formula & space group & case & theory & remark & result & experiment \\
\hline
Cd$_{2}$CaC$_{3}$N$_{6}$ & C2/m, No. 12 & - & r2SCAN & - & unit-cell edge length a 6.218 Å; lattice constant b 10.76 Å; lattice parameter c 5.325 Å; β angle of the conventional unit cell 112.9 deg & - \\
SnGe$_{2}$SiO$_{8}$ & Pmmn, No. 59 & - & r2SCAN & - & hole conductivity effective mass (directional harmonic mean) 1.356 m_e & - \\
AlGa$_{5}$N$_{6}$ & P31m, No. 157 & - & PBE & - & calculated minimum direct band gap 2.086 eV & - \\
ordered InAs$_{0.5}$Sb$_{0.5}$ & P$\bar{4}$m2, No. 115 & Sn-on-As substitution, 1 in 8 & PBE & - & calculated occupied-unoccupied gap 0.000 eV & - \\
Ga$_{2}$In$_{2}$TeSe$_{3}$ & - & two-dimensional crystal & r2SCAN & doubtful & electron affinity χ 3.98 eV & - \\
Sn$_{2}$Zr$_{2}$S$_{3}$Se$_{5}$ & P1, No. 1 & Br-on-Se substitution (site 4 of 5), 1 in 10 & vdW-DF & doubtful: it includes the strain energy of another functional's geometry & substitution energy -0.61 eV & - \\
wurtzite gallium nitride & - & (10$\bar{1}$0)-oriented surface, 8.4 Å film & LDA & - & electron affinity χ 4.48 eV & electron affinity 4.06 eV ((10-10) face, scanning tunnelling spectroscopy in vacuum) \\
NiTiSi & F$\bar{4}$3m, No. 216 & - & HSEsol & - & calculated width of the largest electronic gap close to E$_{F}$ 1.048 eV; calculated occupied-unoccupied gap 1.048 eV & - \\
MoCrAl & I4mm & (110) surface, 10.8 Å film & PBEsol & doubtful & near-Fermi-level density of states (DOS, window half-width ≈ 0.2 eV) 0.862 states/eV per atom & - \\
beta-silicon nitride & - & (0001)-oriented surface, 5.9 Å film & PBE & - & ionization energy 6.15 eV & - \\
magnesium telluride (MgTe) & Fm$\bar{3}$m, No. 225 & (110)-oriented surface, 12.5 Å film & PET-OMAD-S (machine-learned potential) & - & surface formation energy 0.54 J/m^2 & - \\
AlTlPAs & P3m1, No. 156 & (11$\bar{2}$0)-oriented surface, 6.2 Å film & r2SCAN & - & mean NN distance 2.440 Å; distance between the top and bottom atomic planes of the slab 4.903 Å; shortest nearest-neighbor distance 2.327 Å & - \\
ordered Sn$_{0.2}$Si$_{0.8}$C & I$\bar{4}$m2, No. 119 & neutral Sn self-interstitial, 50-atom cell, from the pure elements & PET-MAD-S 1.6 (machine-learned potential) & - & ΔE$_{f}$ 11.48 eV & - \\
Sc$_{4}$YN$_{5}$ & I4/m, No. 87 & - & SevenNet-0 (machine-learned potential) & - & ΔH$_{f}$ -1.89 eV/atom & - \\
PtK$_{3}$O$_{2}$ & P4$_{2}$/mnm, No. 136 & (100)-oriented surface, 9.4 Å film & PBE & - & WF 2.48 eV & - \\
TiSiC$_{2}$ & P6$_{3}$mc, No. 186 & (11$\bar{2}$0)-oriented surface, 4.8 Å film & MACE-MPA-0 (machine-learned potential) & - & surface formation energy 1.97 J/m^2 & - \\
CoNi2Si6 & I4/mmm & (100) surface, 5.7 Å film & LDA & doubtful: it includes the strain energy of another functional's geometry & surface formation energy 1.87 J/m^2 & - \\
beta-tin nitride & P6$_{3}$/m, No. 176 & (0001)-oriented surface, 8.6 Å film & PBEsol & - & surface formation energy 1.72 J/m^2 & - \\
Cd4ZnHg3Se8 & Cm & - & Stillinger-Weber (force field) & - & atomic volume 27.2 Å3/atom & - \\
ordered Hg$_{0.2}$Mg$_{0.8}$Te & I$\bar{4}$, No. 82 & (100)-oriented surface, 15.3 Å film & r2SCAN & - & surface formation energy 0.59 J/m^2 & - \\
GeSi$_{11}$ & P$\bar{4}$m2, No. 115 & B-on-Si substitution (site 4 of 6), 4.55% B & GFN1-xTB (tight binding) & - & calculated width of the largest electronic gap close to E$_{F}$ 0.367 eV; calculated occupied-unoccupied gap 0.000 eV & - \\
Al$_{4}$CuRu & P4/mmm, No. 123 & (101)-oriented surface, 13.4 Å film & PBEsol & - & WF 4.41 eV & - \\
ordered TaAs$_{0.5}$P$_{0.5}$ & P$\bar{6}$m2, No. 187 & (11$\bar{2}$0)-oriented surface, 5.0 Å film & AM05 & - & calculated bandgap 0.00 eV & - \\
AlInPSb & P3m1, No. 156 & Sn-on-In substitution, 1 in 9 & PET-MAD-S 1.6 (machine-learned potential) & - & substitution energy 0.58 eV & - \\